With RS-DDH, we obtain for orthorhombic rubidium gold arsenide Rb2AuAs (Cmcm, no. 63) (at the lattice parameters of Cs2AuAs) a computed lowest direct band-gap energy E_dir of 1.594 eV.
Calculations on hexagonal intermetallic Ti3IrRhIn3 (P-6, no. 174) with DFT (LDA) yield a volume per atom of 17 Å3/atom.
With DFT (PBEsol), we obtain for Pt2PdSi (Fmmm) a volume per atom of 14 Å3/atom.
Calculations on half-Heusler LiAlSn (F-43m, no. 216) with MS2 yield a volume per atom of 22 Å3/atom.
Calculations on tetragonal francium silver chloride Fr2AgCl5 (P4/mmm, no. 123) with v2-sregTM yield a near-Fermi-level density of states (DOS, window half-width ≈ 0.2 eV) of 0.508 states/eV per atom.
Calculations on orthorhombic beryllium cadmium oxide BeCd2O3 (Imm2, no. 44) with DFT (PBEsol) yield a computed E_gap of 0.5 eV.
With DFT (LDA), we obtain for orthorhombic barium calcium indium nitride BaCaIn2N2 (Imma, no. 74) (at the lattice parameters of BaSrIn2N2) a near-Fermi-level density of states (DOS, window half-width ≈ 0.4 eV) of 0.200 states/eV per atom.
Calculations on orthorhombic cesium indium bromide CsInBr3 (Imm2, no. 44) ((001) plane strained biaxially by -3%) with SevenNet-0 (machine-learned potential) yield a volume per atom of 46 Å3/atom.
With hybrid DFT (HSE06), we obtain for Zr3Mo3N4 (R32) a computed E_gap of 0.0 eV.
Calculations on tetragonal CuAgZnSiSe4 (I-4, no. 82) with DFT (LDA) yield a volume per atom of 22 Å3/atom.
With hybrid DFT (HSE06), we obtain for trigonal barium disilicide (P-3m1, no. 164) a volume per atom of 25 Å3/atom. In the lab, it shows a volume of 25.20 Å³/atom (diffraction).
Calculations on L12 NbZn3 (Pm-3m) with hybrid DFT (HSE06) yield a volume per atom of 15 Å3/atom. Experimentally, NbZn3 (Pm-3m) has a volume of 15.22 Å³/atom (diffraction).
Calculations on tetragonal La2NbAsO8 (I-4m2, no. 119) with AM05 yield a computed E_gap of 4.4 eV.
Calculations on trigonal Co2Si2Ge (P-3m1, no. 164) with SevenNet-0 (machine-learned potential) yield an elastic modulus C44 of 20.63 GPa, a Hill-averaged Poisson ratio of 0.402, a polycrystalline longitudinal elastic wave velocity v_l of 5.254 km/s, a polycrystalline shear wave velocity of 2.128 km/s and an elastic Debye temperature θ_D of 306.6 K.
Calculations on rhombohedral magnesium zinc indium oxide MgZn2In2O6 (R3m, no. 160) (at the lattice parameters of CdZn2In2O6) with r²SCANh yield a computed E_gap of 1.9 eV.
Calculations on AuBiF4 (I41/amd) with DFT (PBEsol) (remark: doubtful: two programs disagree under PBEsol) yield a lowest optical-branch frequency at the BZ center (negative for an imaginary mode) of -59.67 cm⁻¹.